{"formula": "calcium copper oxide (CaCu2O3)", "sg": "Pmmn", "case": "Cu-site Rh, 12.5% Rh", "xc": "MS-B86bl", "density of states within about 0.4 eV of the Fermi level [states/eV per atom]": 0.376}
{"formula": "YScB4", "sg": "P6/mmm", "case": "Zr substituting for Y, 1 in 9", "xc": "vdW-DF3-opt2", "substitution energy [eV]": -1.02}
{"formula": "ZrCu2Ga", "sg": "P63/mmc", "case": "(10-10) surface, 10.8 Å film", "xc": "SG4", "density of states within about 0.2 eV of the Fermi level [states/eV per atom]": 0.485}
{"formula": "silver mercury bromide (Ag2HgBr4)", "sg": "I-42m", "xc": "DFT-HSE06", "calculated smallest direct gap [eV]": 2.535}
{"formula": "Bi3TeS2", "sg": "P-3m1", "case": "neutral vacant Bi site (next to 6 S), 48-atom cell", "xc": "r²SCAN+D3(BJ)", "mean outward shift of the defect site's first shell of neighbours [Å]": 0.153, "largest shift of a host atom [Å]": 0.344}
{"formula": "Hf4NiSn", "sg": "P4/mcc", "case": "(101) surface, 8.4 Å film", "xc": "vdW-DF3-opt2", "density of states within about 0.2 eV of the Fermi level [states/eV per atom]": 1.149}
{"formula": "Ti-Al-Ga compound Ti9AlGa5", "sg": "Cm", "xc": "DFT-PBEsol", "density [g/cm³]": 5.706, "mean distance to the nearest neighbour [Å]": 2.636, "lattice constant a [Å]": 7.651, "lattice constant b [Å]": 13.26, "lattice constant c [Å]": 5.282, "β of the conventional cell [°]": 118.8}
{"formula": "vanadium gold sulfide (V2AuS4)", "sg": "Imm2", "case": "(100) face, 4.7 Å film", "xc": "DFT-PBEsol", "calculated band gap [eV]": 0.00}
{"formula": "CaCsHF2", "sg": "P4/mmm", "case": "Ca-site Na, 1 in 6", "xc": "r²SCAN+rVV10", "net spin moment of the cell [μB]": 1, "largest spin moment on one atom [μB]": 0.251}
{"formula": "Nb-Mo-Cu compound Nb2MoCu", "sg": "P4/mmm", "case": "neutral Mo on the Nb site, 32-atom cell", "xc": "v2-sregTM", "density of states within about 0.4 eV of the Fermi level [states/eV per atom]": 0.758}
{"formula": "yttrium cobalt ruthenium germanide (YCoRuGe2)", "sg": "I-4m2", "xc": "mBEEF", "density of states within about 0.4 eV of the Fermi level [states/eV per atom]": 0.421}
{"formula": "magnesium beryllium selenide (MgBeSe2)", "sg": "P3m1", "case": "(11-20) face, 11.6 Å film", "xc": "DFT-r2SCAN", "mean distance to the nearest neighbour [Å]": 2.291, "distance between the film's outermost nuclei [Å]": 10.51, "shortest distance between two atoms [Å]": 2.154}
{"formula": "BaSbGaS4", "sg": "P21/m", "case": "Cd substituting for Ga, 1 in 4", "xc": "DFT-PBEsol", "lattice constant a [Å]": 6.822, "lattice constant b [Å]": 6.588, "lattice constant c [Å]": 8.432, "mean distance from the doped site to its 4 nearest neighbours [Å]": 2.489, "change in volume per atom [%]": 0.610}
{"formula": "PtVSSe3", "sg": "Cm", "case": "free-standing 2D crystal, 1 layer", "xc": "HSE12s", "remark": "doubtful: this k-mesh is coarse for a metal", "ionization potential [eV]": 6.08}
{"formula": "calcium titanium oxide (CaTiO3)", "sg": "Imma", "case": "O-site P (4-fold site), 1 in 24", "xc": "SevenNet-0 (machine-learned potential)", "substitution energy [eV]": 6.86}
{"formula": "ordered Sc2Hf2.5Zr0.5Co2", "sg": "P1", "xc": "DFT-HSE06", "density of states within about 0.4 eV of the Fermi level [states/eV per atom]": 0.808}
{"formula": "Ba-Sr-Ga-Al compound Ba4SrGaAl5", "sg": "P-6m2", "case": "neutral vacant Ga site, 44-atom cell", "xc": "DFT-r2SCAN", "mean outward shift of the defect site's first shell of neighbours [Å]": 0.102, "largest shift of a host atom [Å]": 0.225}
{"formula": "lithium tin bismuth telluride (LiSn3BiTe5)", "sg": "R3m", "xc": "DFT-PBEsol", "calculated band gap [eV]": 0.18}
{"formula": "Fe4Te3SeS4", "sg": "Cm", "xc": "PET-OMat-S (machine-learned potential)", "shear modulus (Hill average) [GPa]": 63.93, "Young's modulus (Hill average) [GPa]": 158.7, "highest zone-centre vibration of the computed cell [cm⁻¹]": 384.4, "energy of mixing from FeSeS and FeTeS in the P2/m structure [meV/atom]": 15.62, "Poisson's ratio (Hill average)": 0.241, "longitudinal speed of sound in a polycrystal [km/s]": 5.390}
{"formula": "β-V2Cu3O8", "case": "Cu-site Bi (site 1 of 2), 1 in 6", "xc": "BLYP", "remark": "not the ground state; doubtful: the moment doesn't fit the electron count, so bands are partly filled on this k-mesh", "net spin moment of the cell [μB]": 0.978, "largest spin moment on one atom [μB]": 0.451}
{"formula": "In2AgPSe2(100) slab", "sg": "I-4m2", "case": "6.3 Å film", "xc": "DFT-PBEsol", "surface energy [J/m²]": 0.54}
{"formula": "Zr5Co2Ga", "sg": "I4/mcm", "case": "Sn substituting for Ga, 1 in 4", "xc": "DFT (LDA)", "density of states within about 0.4 eV of the Fermi level [states/eV per atom]": 1.219}
{"formula": "In2Bi2Sb2Te9", "sg": "Cm", "case": "free-standing 2D crystal, 1 layer", "xc": "DFT-r2SCAN", "remark": "doubtful", "electron affinity [eV]": 4.79}
{"formula": "Pt-Cu-Al compound Pt3Cu2Al2", "sg": "R3m", "xc": "PET-MAD-S 1.6 (machine-learned potential)", "shear modulus (Hill average) [GPa]": 59.39, "Young's modulus (Hill average) [GPa]": 158.4, "elastic constant C11 [GPa]": 232.8, "elastic constant C12 [GPa]": 120.1, "elastic constant C13 [GPa]": 108.4, "elastic constant C33 [GPa]": 291.5}
{"formula": "CuBaSbSe3", "sg": "P-1", "case": "Sb-site Cd, 1 in 6", "xc": "DFT-HSE06", "remark": "doubtful: it includes the strain energy of another functional's geometry", "substitution energy [eV]": -0.56}
{"formula": "calcium copper zinc germanide (Ca2Cu4ZnGe3)", "sg": "P-4m2", "case": "neutral vacant Cu site (site 2 of 3), 30-atom cell, from the pure elements", "xc": "DFT-HSE06", "remark": "doubtful: it includes the strain energy of another functional's geometry", "defect formation energy [eV]": 0.94}
{"formula": "Nb5VMo6Si4", "sg": "C2", "xc": "DFT (LDA)", "remark": "doubtful: it includes the strain energy of another functional's geometry", "energy of formation [eV per atom]": -0.43}
{"formula": "Sr4Te3", "sg": "R-3m", "xc": "DFT-r2SCAN", "lattice constant a [Å]": 4.673, "lattice constant c [Å]": 46.06}
{"formula": "magnesium rhodium aluminum silicide (Mg4Rh8AlSi3)", "sg": "Pm-3m", "xc": "MACE-MPA-0 (machine-learned potential)", "energy of formation [eV per atom]": -0.80}
{"formula": "Zr2PdSb3", "sg": "P-4m2", "case": "neutral Sb vacancy (5-fold site), 24-atom cell, from the pure elements", "xc": "DFT-PBEsol", "defect formation energy [eV]": 2.77}
{"formula": "titanium telluride (TiTe2)", "sg": "P6_3mc", "xc": "r²SCAN+D3(BJ)", "volume [Å³ per atom]": 27.5, "measured": "TiTe2 (P-3m1): volume = 26.76 Å³/atom (diffraction)"}
{"formula": "zirconium titanium chromium nitride (Zr2Ti2CrN5)", "sg": "I4mm", "case": "(110) face, 6.6 Å film", "xc": "PET-OMat-S (machine-learned potential)", "remark": "not the ground state", "surface energy [J/m²]": 0.95}